{"compound": "PtCu3", "space_group": "Pmm2", "method": "AM05", "E_form [eV/atom]": -0.07, "lab value": "PtCu3 (Pm-3m): formation enthalpy = -43.2 kJ/mol"}
{"compound": "MoNi3", "space_group": "Pm-3n", "method": "PET-OMat-S (machine-learned potential)", "E_form [eV/atom]": -0.01}
{"compound": "PdNiAuIn", "space_group": "Pmmm, no. 47", "method": "PBEsol", "E_form [eV/atom]": -0.27}
{"compound": "orthorhombic cadmium titanium oxide", "space_group": "Pnma, no. 62", "method": "r²SCAN", "E_form [eV/atom]": -2.55, "lab value": "CdTiO3 (phase not stated): formation enthalpy = -2.5535 eV/atom (298 K)"}
{"compound": "LuMnRuGe2", "space_group": "I-4m2, no. 119", "method": "PBEsol", "E_form [eV/atom]": -0.54}
{"compound": "Zr2PdSi2", "space_group": "C2/m, no. 12", "method": "SevenNet-0 (machine-learned potential)", "E_form [eV/atom]": -0.93}
{"compound": "YMgAl4", "space_group": "F-43m, no. 216", "method": "PBEsol", "E_form [eV/atom]": -0.25}
{"compound": "MnFeCoNi5", "space_group": "Amm2, no. 38", "method": "LDA", "remark": "doubtful: it includes the strain energy of another functional's geometry", "E_form [eV/atom]": 0.02}